Lattice constant a, by material and method

### C14 ScRu2
| source | value | notes |
|---|---|---|
| measured | 5.195 Å | MgZn2 type (C14) |
| r²SCAN | 5.1 Å | calculated |
| PBE | 5.132 Å | calculated |

### Lu2Si2O7 (P41212)
| source | value | notes |
|---|---|---|
| measured | 6.562 Å | 293 K, diffraction |
| HSE06 | 6.571 Å | calculated |

### Y2Ti2O5S2 (I4/mmm)
| source | value | notes |
|---|---|---|
| measured | 3.77 Å | powder diffraction |
| HSE06 | 3.756 Å | calculated |
| PBEsol | 3.755 Å | calculated |

### CaAl4 (I4/mmm)
| source | value | notes |
|---|---|---|
| measured | 4.35 Å | D1_3 |
| measured | 4.36 Å | BaAl4 type |
| measured | 4.358 Å | BaAl4 type |
| r²SCAN | 4.331 Å | calculated |

### α-quartz-type GaAsO4
| source | value | notes |
|---|---|---|
| measured | 5 Å | low quartz type |
| measured | 4.997 Å | experimental value quoted from Cambon et al. |
| measured | 4.993 Å | 293 K, diffraction |
| HSE06+D3 | 4.97 Å | calculated |
| r²SCAN | 4.999 Å | calculated |
| BEEF-vdW | 5.118 Å | calculated |
| LDA | 4.896 Å | calculated |
| PBE0 | 5.085 Å | calculated |
| rev-vdW-DF2 | 4.99 Å | calculated |
| PBEsol | 5.005 Å | calculated |
| PBE | 5.115 Å | calculated |

### ikunolite (Bi4S3)
| source | value | notes |
|---|---|---|
| measured | 4.15 Å | ikunolite |
| PBEsol | 4.155 Å | calculated |
| r²SCAN+rVV10 | 4.164 Å | calculated |
| r²SCAN+D3(BJ) | 4.157 Å | calculated |

### SmCuSi (P63/mmc)
| source | value | notes |
|---|---|---|
| measured | 4.185 Å | diffraction |
| PBEsol | 4.083 Å | calculated |

### YPdCd (P-62m)
| source | value | notes |
|---|---|---|
| measured | 7.56 Å | Guinier powder X-ray diffraction |
| PBEsol | 7.514 Å | calculated |
| r²SCAN | 7.559 Å | calculated |